Simulation summary

Q: What does DFT (LDA) give for Bi2Cu in I4/mcm, tetragonal (remark: doubtful: it includes the strain energy of another functional's geometry)?
A: The formation enthalpy is 0.19 eV per atom.

Task: estimate the PBE+D3(BJ) result for ordered W0.75Mo0.25S2 in Pmm2, orthorhombic.
Answer: computed widest DOS gap near the Fermi level E_F 0.818 eV and computed occupied-unoccupied gap 0.818 eV
Experimentally, W0.75Mo0.25S2 (alloy, P63/mmc) has an optical gap of 1.9 eV (1 layer, reflectance contrast at room temperature).

Q: What does Stillinger-Weber (force field) give for Cd3Hg3Se2STe3 in Cm?
A: The modulus of rigidity (Hill average) is 20.03 GPa, the VRH Young's modulus is 52.80 GPa, the largest normal-mode wavenumber at the simulation cell's Brillouin-zone center is 319.9 1/cm, the mixing enthalpy with respect to R3m CdHgSeTe and R3m CdHgSTe is -0.765 meV atom⁻¹, the Voigt-Reuss-Hill Poisson ratio ν_VRH is 0.318 and the longitudinal sound velocity v_l (polycrystalline) is 3.295 km/s.

Q: What does DFT-HSE06 give for a 2D form of CdSrBr4?
A: The EA is 3.80 eV.

Task: estimate the DFT-PBEsol result for Ge substituting for As in cristobalite-type BAsO4 in I-4 (1 in 5) (remark: doubtful).
Answer: ⟨d⟩ from the doped site to its 4 NNs 1.754 Å

Q: What does DFT-PBEsol give for SrNa2GeS4 in I-42m, tetragonal?
A: The computed band-gap energy is 2.47 eV.
In experiments on SrNa2GeS4 (R3c), the band gap is 3.8 eV (powder, optical absorption edge).

Q: What does MACE-MPA-0 (machine-learned potential) give for ordered ZnS0.5Te0.5 in R3m, rhombohedral?
A: The atomic volume is 24.7 Å³ per atom.

Q: What does DFT-r2SCAN give for TaTi2C2Si in P3m1?
A: The DOS near E_F (about ±0.4 eV) is 0.323 states/eV per atom.

Task: estimate the PBE+D3(BJ) result for a 2D form of 1T-SnSe2 in P-3m1, trigonal (3 ML).
Answer: computed band-gap energy 0.67 eV
Experimentally, bulk SnSe2 (P-3m1) has a band gap of 1.2 eV (300 K, optical absorption).

Task: estimate the DFT-PBEsol result for a neutral C vacancy (site 2 of 2) in SnC in P63mc (32-atom cell, C-rich) (remark: doubtful: it includes the strain energy of another functional's geometry).
Answer: formation energy 0.28 eV

Task: estimate the r²SCAN+D3(BJ) result for the Bi_Se defect (site 2 of 3) in Pt3SSe5 in R3, rhombohedral (20% Bi-doped).
Answer: a-axis lattice constant 6.563 Å, lattice parameter c 15.20 Å, ⟨d⟩ from the doped site to its 3 NNs 2.725 Å and volume change per atom 1.633 %

Q: What does DFT (LDA) give for GaAl3P3As in Cm, monoclinic?
A: The mixing enthalpy with respect to Cm Ga4P3As and Cm Al4P3As is 6.150 meV atom⁻¹.